DFT results

HSE06 gives a (10-10) film of RhPdAs (about 11 Å thick (on the ordered crystal's own axes)) a N(E) within ~0.2 eV of EF of 0.249 states/eV per atom.

HSE06 predicts that Sr₄Rh₂Au₂CN in I4/mmm has a computed band gap Eg of 0.00 eV.

HSEsol gives the (110) facet of Hf₃Ru₂Ir in P4/mmm (slab thickness = 9.2 Å) a N(E) within ~0.2 eV of EF of 0.300 states/eV per atom.

HSE06 gives the (112̄0) facet of InMnGaF₆ in P312 (slab thickness = 8.1 Å) an E_vac − E_CBM of 2.38 eV.

HSE12 gives a sheet of Hf2ZrSnS8 in C2/m (1 layer) an ionization potential of 7.42 eV.

HSEsol gives Zr₂ZnSi in C2 a N(E) within ~0.4 eV of EF of 0.466 states/eV per atom.

r2SCAN gives the point defect Os_Ru in Ta₂RuNiSn₂ in I4̄2d (1-in-4 replacement) an a-axis lattice constant of 6.089 Å, a c-axis lattice parameter of 12.13 Å, a mean dopant–neighbour distance over the 8 closest atoms of 2.661 Å and a relative change in volume per atom of 0.307 %.

r2SCAN predicts that the point defect N_B (site 2 of 5) in MgB₇ in C2/m (1-in-56 replacement) has a substitution energy E_sub of 0.28 eV.

r2SCAN predicts that Pd₃Se₄ in C2/m has an average distance from Pd to its 7 nearest neighbors of 2.644 Å.

TM gives Ag₅InSn in P4/mmm a N(E) within ~0.4 eV of EF of 0.377 states/eV per atom.

r2SCAN predicts that the point defect Ti_Mn in olivine MnPO₄ (doped with 25% titanium) (remark: not the ground state) has a total magnetization of the cell of 13 μB and a highest spin moment of any atom of 4.077 μB.

SG4 predicts that the point defect Vac_Rh× (next to 8 Rh and 4 V) in VRh₆Ga in P4/mmm (supercell of 32 atoms) has a N(E) within ~0.4 eV of EF of 0.964 states/eV per atom.

MS-PBEl predicts that the (100) facet of YScAs in P4/nmm (slab thickness = 4.1 Å) (remark: doubtful: it includes the strain energy of another functional's geometry) has a γ_surf of 1.10 J/m².

DD-RSH-CAM gives the point defect P_O (site 1 of 3) in theta-Al₂O₃ in C2/m (1-in-36 replacement) (remark: doubtful) a computed widest gap in the density of states around EF of 3.328 eV. As measured, undoped Al2O3 (θ, C2/m) has a band gap of 7.4 eV.

PBEsol predicts that Ti2Ru3BiSb in Cm has a volume per atom of 17.0 Å^3/atom.

rVV10 predicts that a sheet of RaGa₂Br₆ in R3 (2-layer-thick film) has an average electron effective mass of 0.88 m_0.

vdW-DF3-opt1 gives the point defect P_S (1-fold site) in Bi₂OS₂ in P4/nmm (doped with 12.5% phosphorus) a computed widest gap in the density of states around EF of 0.638 eV and a computed HOMO-LUMO energy gap ΔEHL of 0.000 eV. In the lab, Bi2OS2 (P4/nmm) shows an optical gap of 0.99 eV (from a Tauc plot that assumes a direct transition, at an unstated temperature, by diffuse reflectance, on a powder).

HISS predicts that the (010) facet of NaCdAs in Pnma (slab thickness = 8.9 Å) has an ionization potential of 4.31 eV.

HSE06 predicts that RbKAlF5 in Pmmm has a computed widest gap in the density of states around EF of 8.330 eV and a computed HOMO-LUMO energy gap ΔEHL of 8.330 eV.

r2SCAN predicts that a neutral As-on-N antisite (next to 1 Al and 3 Ga) in Ga3AlN2As2 in Pm (32-atom cell) has a mean radial shift ⟨Δr⟩ of the defect's first neighbours (negative if inward) of 0.362 Å and a maximum host-atom displacement of 0.376 Å.

HSE06 gives the point defect V_Ti× in Sr₃Ti₂AlO₉ in P3̄m1 (supercell size: 45 atoms, reference: pure elements) (remark: doubtful: it includes the strain energy of another functional's geometry) an energy of formation of 19.27 eV.

DD-PBE0 predicts that Ga₄Al₃N₇ in Cm has a computed widest gap in the density of states around EF of 4.334 eV and a computed HOMO-LUMO energy gap ΔEHL of 4.334 eV.

PET-MAD-S 1.6 (machine-learned potential) predicts that Cs2Rb2AgAu3S2Se2 in P1 has a volume per atom of 37.0 Å^3/atom.

HSE06+D3(BJ) gives a sheet of Hf2Pt3S7Se3 in Cm (1 layer) a computed band gap Eg of 1.52 eV.